Formula  Symmetry  System  Theory  Remark  Result  measured
hcp Ag  -  -  PET-OMAD-S (machine-learned potential)  -  lowest optical phonon at the zone centre (negative if imaginary) 76.93 cm⁻¹  -
HfO6Sr2Zr  P4mm  -  r2SCAN+rVV10  doubtful  hole mass (harmonic mean over directions) 1.320 m_e  -
Al3C4Ti2  P63/mmc  -  r2SCAN+SOC  doubtful: it includes the strain energy of another functional's geometry  formation energy -0.57 eV/atom  -
Ge2Ni3RuSi2  Pm  -  GGA-PBE  -  lattice constant a 5.538 Å; lattice constant b 3.155 Å; lattice constant c 6.120 Å; density 7.432 g/cm³; mean distance to the nearest neighbour 2.351 Å; β of the conventional cell 90.58 °  -
Ca3NP  Pm-3m  -  MACE-MPA-0 (machine-learned potential)  -  volume 21.3 Å³/atom  volume = 21.16 Å³/atom (diffraction)
InN4Sc3  Pmm2  -  GGA-PBE  -  volume 13.9 Å³/atom  -
Ge3S2Se2Sn  Pm  -  rVV10  -  electron effective mass 0.38 m_e  -
Ba4Zr3SnO12  P4/mmm  -  revTPSS  -  calculated smallest direct gap 3.276 eV  -
InN3Sc2  C2/m  C2/m order with 44% unlike pairs  GGA-PBEsol  doubtful: it includes the strain energy of another functional's geometry  formation energy -1.32 eV/atom  -
CdS2Te2Zn3  Cmm2  +1% biaxial strain in the (010) plane  PBE+D3  -  calculated band gap 0.83 eV  -
GeSe12Si2Sn3  P2  at 2.5 GPa  GGA-PBE  -  lattice constant a 7.505 Å; lattice constant b 6.198 Å; lattice constant c 10.42 Å; density 4.909 g/cm³; mean distance to the nearest neighbour 2.386 Å; mean distance from the Se site to its first shell of neighbours 2.590 Å  -
HfO8SiZn4  I-4  -  SevenNet-l3i5+D3(BJ) (machine-learned potential)  without LO-TO splitting  highest zone-center phonon 830 cm-1  -
wurtzite BeTe  P63mc  -1.5% biaxial strain in the (0001) plane  vdW-DF-cx  -  volume 21.9 Å³/atom  -
orthorhombic NiGe  Pnma  +1% biaxial strain in the (010) plane  GGA-PBE  -  lattice constant a 5.445 Å; lattice constant b 3.443 Å; lattice constant c 5.896 Å; density 7.892 g/cm³; mean distance to the nearest neighbour 2.359 Å; shortest distance from Ni to its first shell of neighbours 2.359 Å  NiGe (Pnma): a = 5.381, b = 3.428, c = 5.811 Å (diffraction, on the paper's own axes)
CrN2Zr  R-3m  -  GGA-PBEsol  -  magnetic moment 0.50 μB/atom  -
CNbSiTi  P4/mmm  at 4.5 GPa  PET-MAD-S 1.6 (machine-learned potential)  -  volume 13.3 Å³/atom  -